DFT results

Compound  Space group  System  Functional  Remark  Result  expt.
monoclinic C3Ta2Zr  No. 10  neutral Ta vacancy (site 3 of 3), 24-atom cell  r2SCAN meta-GGA  -  average outward relaxation of the first-neighbor shell around the defect 0.059 Å; maximum displacement of a host atom from its unrelaxed position 0.108 Å  -
tetragonal O4RuZr  No. 109  -  DFT (PBEsol)  -  mean density of states in a window of roughly ±0.4 eV centred on EF 0.529 states/eV per atom  -
RuAl2  Fddd  -  DFT (PBE)  -  cell parameter a 4.738 Å; lattice parameter b 8.053 Å; cell parameter along the c axis 8.835 Å  a = 4.715 Å (on the paper's own axes)
SnPt2S3Se3  -  sheet  DFT (PBEsol)  doubtful  electron affinity χ 4.49 eV  -